## orthorhombic TiHf₃N₄ (#65), (100) plane strained biaxially by -1%
r²SCAN results
volume: 10.9 Å³ per atom

## 4H-ZnS, (0001) plane strained biaxially by +1.6%
HSE06@PBE results
calculated smallest direct gap: 3.282 eV
expt.: unstrained ZnS (4H, P63mc): band gap 3.85 eV

## monoclinic Nb₂TaHfC₄ (#12)
GGA-PBEsol results
lattice constant a: 10.52 Å
lattice constant b: 3.168 Å
lattice constant c: 5.489 Å
density: 10.94 g/cm³
mean distance to the nearest neighbour: 2.226 Å
β of the conventional cell: 100.0 °

## monoclinic Al₃Y₂BN₆ (#8)
LDA results
hole mass (harmonic mean over directions): 1.363 m_e

## monoclinic Nb₂Ta₄N₃ (#12)
LDA results
remark: doubtful: it includes the strain energy of another functional's geometry
energy of formation: -1.22 eV per atom

## gamma-CuTi, (001) plane strained biaxially by +2.25%, remaining dimensions unchanged
PET-OMAD-S (machine-learned potential) results
energy relative to the unstrained cell: 12.53 meV/atom
mean in-plane stress, positive in tension: 6.154 GPa

## trigonal Sn₂SSe₃ (#164), 25% unlike-species pairs, P3̄m1 ordering
r²SCAN results
remark: doubtful: it includes the strain energy of another functional's geometry
energy of formation: -0.45 eV per atom

## WTiO4 (Pnc2)
RPBE results
volume: 11.2 Å³ per atom

## monoclinic VNb₇ (#10)
GFN1-xTB (tight binding) results
volume: 17.6 Å³ per atom

## orthorhombic AlInAsP (#31)
HSE06@PBE results
calculated band gap: 2.02 eV

## tetragonal PdPtFe₂ (#123)
MACE-MPA-0 (machine-learned potential) results
remark: without LO-TO splitting
top optical phonon: 231 cm⁻¹

## trigonal WTiN (#156), -3% uniaxial strain parallel to [0001]
revTPSS results
density of states within about 0.2 eV of the Fermi level: 0.368 states/eV per atom
mean Fermi velocity: 5.470 10⁵ m/s

## GeSi3C3Sn (Pm), -2.4% biaxial strain in the (010) plane
LDA results
density of states within about 0.2 eV of the Fermi level: 0.049 states/eV per atom
energy relative to the unstrained cell: 16.54 meV/atom
mean in-plane stress, positive in tension: -8.428 GPa

## Ta2O5 (Pmmn), +2.25% biaxial strain in the (001) plane, other dimensions held
GGA-PBE results
remark: doubtful: it includes the strain energy of another functional's geometry
energy relative to the unstrained cell: -15.54 meV/atom

## tetragonal CdO (#136)
GGA-PBEsol results
density: 6.260 g/cm³
mean distance to the nearest neighbour: 2.166 Å
lattice constant a: 6.118 Å
lattice constant c: 3.640 Å
mean distance from the Cd site to its 4 nearest neighbours: 2.198 Å
expt.: CdO (cubic, Fm-3m): density 8.15 g/cm³ (298 K)

## trigonal CoAuAs₂ (#164), (101̄0) plane strained biaxially by -1.5%
GGA-PBE results
density of states within about 0.2 eV of the Fermi level: 0.685 states/eV per atom
mean Fermi velocity: 4.122 10⁵ m/s
energy relative to the unstrained cell: 2.644 meV/atom
mean in-plane stress, positive in tension: -1.756 GPa

## Ga2PAs (P3m1), at 4.5 GPa
CHGNet 0.3.0 (machine-learned potential) results
volume: 20.8 Å³ per atom

## InSb
PW91 results
bulk modulus: 38 GPa
expt.: bulk modulus 47.4 GPa (zincblende)

## anatase TiO₂ (#141)
optB86b-vdW results
remark: without LO-TO splitting
top optical phonon: 616 cm⁻¹
expt.: highest zone-centre phonon 639 cm⁻¹ (anatase, powder, Raman)

## orthorhombic Sn₂PbBaO₆ (#38)
PBE0 results
calculated smallest direct gap: 3.633 eV

## orthorhombic Ti₃NbSi₂Ge₂ (#47)
GGA-PBEsol results
density of states within about 0.2 eV of the Fermi level: 0.608 states/eV per atom

## orthorhombic Cu₃Co₅ (#42), (010) plane strained biaxially by -1%
LDA results
density of states within about 0.2 eV of the Fermi level: 1.028 states/eV per atom
spin polarisation near the Fermi level: -64.72 %
largest spin moment on one atom: 1.466 μB

## monoclinic Ti₂SiGe (#12), (001) plane strained biaxially by +2%
revPBE results
density of states within about 0.2 eV of the Fermi level: 0.604 states/eV per atom

## monoclinic HgAg₂Ni (#12)
MACE-MPA-0 (machine-learned potential) results
remark: without LO-TO splitting
top optical phonon: 172 cm⁻¹

## KLaTiO4 (P4/nmm), -1.6% biaxial strain in the (001) plane
r²SCAN results
strain normal to the (001) plane: 1.954 %

## cubic BiAlCa₂O₆ (#225)
r²SCAN results
energy of formation: -2.42 eV per atom

## Pd2CoPtGe4 (Pm)
GGA-PBEsol results
volume: 15.1 Å³ per atom

## MgSiN2 (R3m)
HSE06 results
calculated smallest direct gap: 2.833 eV
expt.: MgSiN2 (Pna21): smallest direct gap 6.35 eV (film, optical transmittance)

## Pb2HfRuO6 (I4mm)
GGA-PBEsol results
energy of formation: -1.78 eV per atom

## tetragonal SnRuSr₂O₆ (#123)
MACE-MPA-0 (machine-learned potential) results
elastic constant C44: 69.05 GPa

## LaFe4P12 (Im-3), +1.5% biaxial strain in the (001) plane
rev-vdW-DF2 results
remark: doubtful
density of states within about 0.4 eV of the Fermi level: 0.298 states/eV per atom

## rhombohedral Al₂Ru₄NbTi (#166), (0001) plane strained biaxially by +1%
r2SCAN+rVV10 results
density of states within about 0.2 eV of the Fermi level: 0.544 states/eV per atom